- CoNi (No. 166): r²SCAN, at 300 K with vibrations mean atomic volume at T = 300 K (r²SCAN, lattice vibrations included) 10.73 Å3/atom
- Ba2As (I4/mmm): r²SCAN+rVV10 formation enthalpy -1.08 eV/atom
- Mg₂SnSiAs₄ (No. 82): r2SCAN meta-GGA magnetic moment per atom 0.00 μ_B/atom
- Hf₂NiGa₃(112̄3) slab (No. 166): r2SCAN meta-GGA surface energy σ 1.74 J m⁻²
- Sc₂AsSe (No. 194): phonons alone in r²SCAN, at 300 K r2SCAN electron mean free path at 300 K, including any spin-orbit correction 6.7 nm, ρ_ph(300 K) 26.55 μΩ·cm
- GaAsO4 (C2221): r2SCAN meta-GGA formation enthalpy -1.64 eV/atom [experimental value: GaAsO4 (P3121): formation enthalpy -240.6 kcal/mol (298 K)]
- MgZrO₃ (No. 161): HSE06 with independent particles Abbe number from the HSE06 band structure 44.7, independent-particle optical dielectric constant from the HSE06 band structure 3.64, absorption coefficient α at λ = 193 nm from the HSE06 band structure 0 per μm
- InSiTe3 (P-31m): Boltzmann equation in r²SCAN+rVV10 fractional contribution of intermode tunnelling to κ_ph at T = 300 K from the phonon Boltzmann equation in r2SCAN 5.27 %, lattice thermal conductivity anisotropy ratio κ_max/κ_min at 300 K (BTE, r2SCAN) 2.75, lowest directional κ_L at 300 K (r2SCAN, phonon BTE) 0.90 W/m·K, r2SCAN BTE mode-averaged phonon linewidth normalized by frequency at 300 K 2.23 %, average lattice thermal conductivity at 300 K (r2SCAN+rVV10) 1.95 W/m·K [experimental value: InSiTe3 (P-3): thermal conductivity 0.75 W/(m K) (polycrystal, 95% dense, 295 K, laser flash)]
- FeB4 (Pnnm): r2SCAN meta-GGA mass density 4.63 g/cm³, energy above the convex hull of competing phases 14 meV/atom, cohesive energy per atom 5.98 eV/atom, density of states at the Fermi energy 0.29 per eV per atom
- Ti₃V₂Ge₃ (No. 193): DFT (PBEsol) atomic volume 14.7 Å3/atom
- Ca2Sn3O8 (C2/m): HSE06 hybrid DFT computed smallest valence-to-conduction band separation at the same k-point 4.65 eV, mass density 5.21 g/cm³, energy above the convex hull of competing phases -3 meV/atom
- Ag₃GeS₄ (No. 121): G₀W₀@r²SCAN G0W0 quasiparticle lifetime of electrons 2 eV above the Fermi level 10.8 fs, G0W0 electron inelastic scattering length at 2 eV 3.6 nm, G0W0 electron inelastic scattering length at 5 eV 0.8 nm, τ_h at 2 eV (G₀W₀) 1.1 fs, inelastic mean free path (IMFP) of 2 eV holes from G₀W₀ 0.3 nm
- Cu₂HgSiTe₂Se₂ (No. 42): HSE06 hybrid DFT computed smallest valence-to-conduction band separation at the same k-point 0.83 eV, computed E_g (with SOC) 0.58 eV
- GdAlO3 perovskite (Pnma), temperature: 300, grain: 20, mass of: Al, mass: 45.0: Boltzmann equation in r²SCAN, with Al's mass set to 45 (remark: without scattering by spins) Tr(κ_ph)/3 at T = 300 K from the phonon Boltzmann equation at the r2SCAN level, with one atomic species assigned a different mass 9.14 W/m·K, r2SCAN Boltzmann-transport lattice thermal conductivity κ_l along the best-conducting direction at 300 K after mass substitution on one element 10.19 W/m·K, minimum over directions of the lattice thermal conductivity κ_l at 300 K from r2SCAN Boltzmann transport with mass substitution on one element 7.76 W/m·K, ratio of maximum to minimum directional lattice thermal conductivity at 300 K from the Boltzmann transport equation with r2SCAN and an altered atomic mass for one element 1.31, orientationally averaged lattice thermal conductivity κ_l at 300 K with monoisotopic elements and mass substitution on one species (Peierls–Boltzmann equation, r2SCAN) 9.21 W/m·K, κ_ph,a (300 K, r2SCAN BTE, modified mass for one atomic species) 7.76 W/m·K
- Pd₅B(110) slab (No. 12): r2SCAN meta-GGA surface energy σ 1.59 J m⁻²
- beta-NiB₄O₇: r²SCAN+U formation enthalpy -2.41 eV/atom